Simulation summary

| Crystal | Symmetry | System | Functional | Remark | Volume [Å³/atom] | experimental value |
|---|---|---|---|---|---|---|
| rhombohedral ordered ReSTe0.75Se0.25 | R3m | - | HSE | - | 20.5 | - |
| tetragonal Pb5C4Ge | I-4m2 | -0.5% isotropic strain within the (001) plane | GGA-PBEsol | - | 20.7 | - |
| Ba2AuCu | R3m | +1.2% uniaxial strain along [1-100] | GGA-PBEsol | - | 36.2 | - |
| orthorhombic MoMnTi | Imma | - | GGA-PBEsol | - | 14.3 | - |
| tetragonal Hf2CO | I4_1/amd | - | DFT-LDA | - | 11.6 | - |
| orthorhombic ordered BaSe0.25Te0.75 | Pmmm | pressurized to 6 GPa | r²SCAN | - | 36.8 | - |
| monoclinic TaFeTeSe2 | Pm | - | HSE06+D3(BJ) | not the ground state | 22.1 | - |
| cubic Sc4PSe3 | Pm-3m | -1% isotropic strain within the (111) plane | WC | - | 19.0 | - |
| AlBN2 | Cm | - | r²SCAN+rVV10 | - | 8.9 | - |
| tetragonal Ni2YSiP | I4mm | - | r²SCAN | - | 14.3 | - |
| triclinic Cu2BeGeTe3Se | P1 | - | r²SCAN | - | 24.2 | - |
| monoclinic Ti3NbSi2Ge2 | Pm | - | r²SCAN | - | 15.5 | - |
| tetragonal Be4NaAs3 | P4/mmm | - | r²SCAN | - | 16.4 | - |
| hexagonal CdBaOSe | P6_3mc | +0.75% isotropic strain within the (0001) plane | r²SCAN+D4 | - | 25.3 | - |
| tetragonal Sn2NiRuV2 | I-42d | - | r²SCAN | - | 17.3 | - |
| rhombohedral Mg3Ba2Ge | R-3m | - | HSE | - | 30.1 | - |
| AlGaN2 | P3m1 | 3 + 3 superlattice | GGA-PBEsol | - | 10.9 | - |
| NiAs-type scandium monotelluride | - | uniaxial strain ε = +1% along [1-100] | DFT-LDA | - | 24.1 | - |
| orthorhombic CdBaO2 | Pnma | - | r²SCAN | - | 16.9 | volume 16.86 Å³/atom (diffraction) |
| V4WRu | Cmmm | -1% biaxial strain in the (001) plane | r²SCAN+D3(BJ) | - | 13.2 | - |
| Ti2RuSi2 | Immm | - | TM | - | 14.5 | - |
| K2SeI4 | I4/mmm | - | GGA-PBEsol | - | 41.6 | - |
| Au3TaSeTe3 | R3m | - | GGA-PBEsol | - | 29.1 | - |
| orthorhombic IrBaGe3 | Fmm2 | - | GGA-PBEsol | - | 20.8 | - |
| V2ZnN | R-3m | - | r²SCAN | - | 11.5 | - |
| tetragonal Al3NiCoRu | P4mm | -2% isotropic strain within the (001) plane | GGA-PBEsol | - | 11.8 | - |
| monoclinic ordered RaSr0.5Ca0.5Br4 | C2/m | uniaxial strain ε = +1% along [010] | PET-MAD-S 1.6 (machine-learned potential) | - | 36.6 | - |
| monoclinic GaCuAg2F6 | C2/m | - | r²SCAN+D4 | - | 13.3 | - |
| MoPAs | Cmc21 | -2.25% biaxial strain in the (001) plane | GGA-PBEsol | - | 15.0 | - |
| trigonal HfZnN2 | P3m1 | - | DFT-LDA | - | 11.6 | - |
| W2Ru3Ir3 | P-6m2 | - | GGA-PBEsol | - | 14.1 | - |
| orthorhombic strontium peroxide | Immm | - | MS2 | - | 15.3 | SrO2 (I4/mmm): volume 13.76 Å³/atom (diffraction) |